Computed values

Zr2Se3S (P21) by PET-MAD-S 1.6 (machine-learned potential) → bulk modulus 65 GPa
GeSi4C (P3m1), (11-20) surface, 3.6 Å film by GGA-PBE (remark: doubtful: it includes the strain energy of another functional's geometry) → surface energy γ 0.82 J/m^2
Li1 N1 Zn1, (110)-oriented film, roughly 10 Å in thickness, outermost Li sites occupied by Cu by GGA-PBEsol → calculated energy gap 0.00 eV
(10-10) wurtzite InSb surface (P6_3mc, #186), 8.1 Å thick film by GGA-PBE → surface energy γ 0.30 J/m^2
Fe1 Pd1 (P-6m2, #187) by GGA-PBE → calculated energy gap 0.00 eV
LaMnFeGe2 (I-4m2) by GGA-PBE → atomic volume 18.0 Å3/atom
As1 La1 Te1 (Pnma, #62) by PET-OMat-S+D3(BJ) (machine-learned potential) → atomic volume 27.7 Å3/atom [measured: volume 28.05 Å³/atom (153 K, diffraction)]
fluorite-type NiSi2, Pt_Ni defect, 1-in-8 replacement by GGA-PBEsol → DOS near E_F (about ±0.4 eV) 0.287 states/eV per atom
6R-PbI2 (R-3m), sheet, 2 layers by PBE+D3(BJ) → EA 3.79 eV
ordered Sn0.75Si0.25C (P-43m, #215) by MACE-MPA-0 (machine-learned potential) → polycrystalline longitudinal sound velocity 6.389 km/s, speed of sound (shear waves, polycrystal) 3.277 km/s, elastic Debye temperature θ_D 445.3 K
t-ZrO2, N_O defect, 1-in-16 replacement by GGA-PBEsol → total magnetization of the cell 0.999 μB, maximum site-projected spin moment 0.487 μB
(001) Ge1 Hf1 V1 surface (I4/mmm, #139), 14.4 Å thick film by PET-MAD-S 1.6 (machine-learned potential) → surface energy γ 1.92 J/m^2
Pt1 Se8 Ta2 Zr1 (C2, #5) by PBE+D3(BJ) → ρ_calc 8.125 g/cm³, average nearest-neighbor distance 2.562 angstrom, unit-cell parameter a 11.98 angstrom, unit-cell edge length b 7.109 angstrom, unit-cell parameter c 6.145 angstrom, conventional-cell β 90.08 degrees
TiSi (Cmmm), Ge substituting for Si, 6.25% Ge by GGA-PBE → DOS near E_F (about ±0.4 eV) 0.626 states/eV per atom
O6 Re1 W1 (P4/mmm, #123), neutral H_i defect, 32-atom supercell by GGA-PBEsol → DOS near E_F (about ±0.4 eV) 0.195 states/eV per atom
ordered Ge0.375Si0.625 (Cm, #8), neutral Va_Si defect (site 4 of 5), Ge-rich case, periodic cell with 32 atoms by GGA-PBEsol (remark: doubtful: it includes the strain energy of another functional's geometry) → formation energy E_f 3.08 eV
Co3 Ge2 Si1 Ti3 (P-6, #174) by PET-OMat-S (machine-learned potential) → elastic Debye temperature θ_D 481.1 K
Hf1 Se8 V1 Zr2 (C2/m, #12), 2D slab, 1 monolayer by PBE+D3(BJ) (remark: doubtful) → DOS near E_F (about ±0.2 eV) 0.441 states/eV per atom, maximum site-projected spin moment 1.215 μB
Lu1 O7 Si2 Y1 (C2, #5), N_O defect (site 3 of 4), with 14.3% nitrogen by GGA-PBE → total magnetization of the cell 1 μB, maximum site-projected spin moment 0.490 μB
Bi3 S1 Sb1 Te5 (P1, #1), neutral Va_Te defect (site 5 of 5), 30-atom simulation cell, with respect to the elemental phases by vdW-DF-cx (remark: doubtful: it includes the strain energy of another functional's geometry) → formation energy E_f 1.39 eV
Cd3 Se2 Te1 (P2_1, #4), S_Se defect (site 1 of 2), 1-in-8 replacement by HSE06@PBE → calculated largest gap near E_F 0.990 eV, calculated HOMO-LUMO gap 0.990 eV
Ag2 Ni3 Sn2 (Cm, #8) by r2SCAN+rVV10 (remark: doubtful: it includes the strain energy of another functional's geometry) → heat of formation 0.08 eV atom⁻¹
Br1 I1 Ni1 (R3m, #160), 2D slab, 1 monolayer by DFT-LDA → calculated energy gap 0.22 eV
Nb1 Se1 Te1 (P6_3mc, #186), 2D slab, 2 monolayers by SCAN → DOS near E_F (about ±0.2 eV) 0.961 states/eV per atom
(110) Sb2 Sn1 Zn1 surface (I-42d, #122), 6.7 Å thick film by HSEsol → ionisation energy 4.92 eV
(100) As1 Nb1 surface (I4_1md, #109), 8.6 Å thick film by GGA-PBE (remark: doubtful: it includes the strain energy of another functional's geometry) → surface energy γ 2.26 J/m^2
ordered Hf0.5Zr0.5S2 (P2_1/m, #11) by r2SCAN+rVV10 (remark: doubtful) → CBM effective mass 0.62 m_e
collapsed tetragonal CaFe2As2 (I4/mmm), (100) surface, 3.9 Å film by optB88-vdW (remark: doubtful) → DOS near E_F (about ±0.2 eV) 1.074 states/eV per atom
Li2 Mg1 (Cmcm, #63) by r2SCAN meta-GGA → atomic volume 20.7 Å3/atom
MoSeTe, neutral Te-on-Se antisite (site 1 of 2) in a sheet, 36-atom cell by r2SCAN+D3(BJ)-ATM (remark: doubtful) → EA 4.94 eV
ordered Zn0.5Cd0.5Mn2S4 (F-43m, #216) by PW91 → magnetic moment 0.61 μB/atom
Hg3Se2Te (Imm2), (010) surface, 6.8 Å film by Stillinger-Weber (force field) → surface energy γ 0.51 J/m^2